DFT results

B2AsSb (P3m1); GW (G0W0@PBE); theoretical bandgap 1.1 eV
NbWC (niobium tungsten carbide) (P3m1); rev-vdW-DF2; theoretical bandgap 0.0 eV
cubic LaAlO3 (Pm-3m), +0.75% shear strain between [110] and [001]; PBE0@PBE; theoretical bandgap 5.8 eV [experimental value: unstrained LaAlO3 (perovskite, R-3c): band gap 5.6 eV]
Li4CaN2 (I41/amd), +2.4% biaxial strain in the (001) plane, other dimensions held; PBE+D3(BJ); theoretical bandgap 1.3 eV
In2NP (P3m1), +3% [1-100]/[0001] shear strain; GGA-PBE; theoretical bandgap 0.0 eV
PbFCl (P4/nmm), with the lattice vectors of BaFCl; r²SCAN; theoretical bandgap 3.6 eV [experimental value: unstrained PbFCl (P4/nmm): band gap 5.2 eV (single crystal, reflection spectroscopy)]
germanium monoxide (P4/nmm); HSEsol; theoretical bandgap 1.9 eV
HfScAuGa intermetallic (F-43m); GGA-PBEsol; theoretical bandgap 0.0 eV
ordered Cd0.5Zn0.5Se0.5Te0.5 (P3m1), (0001) biaxial strain, ε = +1%; GGA-PBE; theoretical bandgap 0.0 eV
2H-tin disulfide, (0001) biaxial strain, ε = +1.6%; GLLB-SC; theoretical bandgap 2.0 eV [experimental value: unstrained SnS2 (CdI2 type, berndtite, P-3m1): band gap 2.2 eV]
Ga4P3As (Amm2); GW (G0W0@PBE); theoretical bandgap 1.9 eV [experimental value: GaP0.75As0.25 (alloy, F-43m): band gap 2.12 eV (300 K, indirect, single-crystal epitaxial film, optical measurement)]
Ge2SbGaS5 (P3m1); HSE; theoretical bandgap 0.6 eV
GaAlO3 (gallium aluminum oxide) (Cm); BLYP+D3(BJ); theoretical bandgap 3.2 eV [experimental value: GaAlO3 (alloy, R-3c): band gap 6.45 eV (film, XPS energy-loss onset)]
LaCN (C2/m); LDA (remark: doubtful: the gap is so narrow that the bands may be crossed or inverted); theoretical bandgap 0.1 eV
vacancy-ordered double perovskite Cs2SnCl6 (Fm-3m), -1.2% biaxial strain in the (001) plane; r²SCANh; theoretical bandgap 3.9 eV [experimental value: unstrained Cs2SnCl6 (vacancy-ordered double perovskite, Fm-3m): band gap 3.9 eV]
Fe2IrNi5 (I4/mmm); revTPSS; theoretical bandgap 0.0 eV